Calculated properties

crystal; symmetry; system; theory; remark; result; experiment
cubic FeMn; Pm-3m, no. 221; at 10 GPa; DFT (PBEsol); doubtful; maximum site-projected spin moment 1.723 μ_B; -
monoclinic Ba2SbVO6; Pm, no. 6; -; DFT (r2SCAN); doubtful: the k-mesh, or the interpolation on it, may be too coarse; maximum site-projected spin moment 0.448 μ_B; -
monoclinic Sr2MnAs2O9; C2/c, no. 15; -; PBE+U; -; maximum site-projected spin moment 3.190 μ_B; -
Ta2Co2O6F; Fd-3m; -; PBE+U; -; maximum site-projected spin moment 2.740 μ_B; -
orthorhombic Li2GdIn4; Pnma, no. 62; -; PBE+U; -; maximum site-projected spin moment 6.970 μ_B; -
rhombohedral Na4VSiF12; R-3m, no. 166; -; DFT (PBEsol); -; maximum site-projected spin moment 0.940 μ_B; -
CuCrS2; R3m; -; DFT (LDA); -; maximum site-projected spin moment 2.824 μ_B; ordered moment 2.37 μB (for Cr, by neutron diffraction)
ZnCr2O4; Fd-3m; +1.2% biaxial strain in the (001) plane; DFT (PBEsol); not the ground state; "maximum site-projected spin moment 2.396 μ_B; total energy per atom referenced to zero strain 2.247 meV per atom; average in-plane normal stress (+ tensile, − compressive) 3.043 GPa"; -
cubic In2Os2O7; Fd-3m, no. 227; -; hybrid DFT (HSE06); -; maximum site-projected spin moment 1.684 μ_B; -
ilmenite-type MnSnO3; R-3; -; DFT (r2SCAN); -; maximum site-projected spin moment 4.530 μ_B; -
brannerite-type MnV2O6; C2/m; -2% biaxial strain in the (010) plane; DFT (PBEsol); -; "maximum site-projected spin moment 4.084 μ_B; total energy per atom referenced to zero strain 4.770 meV per atom; average in-plane normal stress (+ tensile, − compressive) -3.493 GPa"; -
Cr4S3OBr4; -; two-dimensional crystal; DFT (r2SCAN); -; maximum site-projected spin moment 3.032 μ_B; -
Y2V2O7; Fd-3m; -; PBE+U; -; maximum site-projected spin moment 1.040 μ_B; -
orthorhombic FeNiSi; Pnma, no. 62; -; DFT (PBE); -; maximum site-projected spin moment 1.780 μ_B; -
tetragonal CeIr2Ga2; I4/mmm, no. 139; -; DFT (LDA); -; maximum site-projected spin moment 0.333 μ_B; -
CdMnSeTe; Cm; +1.5% uniaxial strain along [100], other dimensions held; hybrid DFT (HSE06); -; maximum site-projected spin moment 4.304 μ_B; -
BiMn5Ni2O12; Cm; -; DFT (r2SCAN); -; maximum site-projected spin moment 3.830 μ_B; -
rhombohedral Eu3Mo2O9; R-3c, no. 167; -; PBE+U; -; maximum site-projected spin moment 6.720 μ_B; -
CdMnS2; Cm; -; mBJ; -; maximum site-projected spin moment 4.357 μ_B; -
orthorhombic Hf2ZrVO8; Cmmm, no. 65; -; hybrid DFT (HSE06); -; maximum site-projected spin moment 0.991 μ_B; -
rhombohedral InSbNi2O6; R3, no. 146; (0001) biaxial strain, ε = -1%; PW91+U; -; maximum site-projected spin moment 1.714 μ_B; InSbNi2O6 (R3): ordered moment 1.89 μB (for Ni, at 1.7 K, by neutron diffraction, on a powder)
hexagonal Eu2Co12P7; P-6, no. 174; -; PBE+U; -; maximum site-projected spin moment 6.620 μ_B; -
monoclinic LiMnO2; P2/c, no. 13; at 2 GPa; PBE0; -; maximum site-projected spin moment 3.694 μ_B; LiMnO2 (Pmmn) at ambient pressure: ordered moment 3.69 μB (for Mn, 11 K, neutron powder diffraction)
Ba2CrOF6; Cc; -; DFT (r2SCAN); -; maximum site-projected spin moment 2.230 μ_B; -
trigonal RbFeMo2O8; P-3m1, no. 164; uniaxial [1-100] strain of +3%; PBE+U; -; maximum site-projected spin moment 4.095 μ_B; unstrained RbFeMo2O8 (P-3): ordered moment 3.9 μB (for Fe)
cubic MgLa4Co; F-43m, no. 216; -; DFT (PBE); -; maximum site-projected spin moment 0.000 μ_B; -
tetragonal VNbO4; I-4m2, no. 119; AFM, alternating (101) planes; DFT (PBEsol); -; "maximum site-projected spin moment 1.524 μ_B; energy relative to the solution obtained from ferromagnetic initial spins 63.98 meV per V atom"; -
rhombohedral CoNiC2O6; R-3, no. 148; -; vdW-DF-cx; -; maximum site-projected spin moment 2.521 μ_B; -
monoclinic VCr2GaO6; C2, no. 5; -; DFT (r2SCAN); -; maximum site-projected spin moment 2.890 μ_B; -
monoclinic HfTi2VO8; Cm, no. 8; -; PBE0; -; maximum site-projected spin moment 1.005 μ_B; -
rhombohedral ScLaBiFeO6; R3, no. 146; uniaxial [0001] strain of +1.5%; r2SCAN+rVV10; not the ground state; maximum site-projected spin moment 3.850 μ_B; -
orthorhombic CaCo2O3; Pmmn, no. 59; -; PBE+U; -; maximum site-projected spin moment 2.610 μ_B; -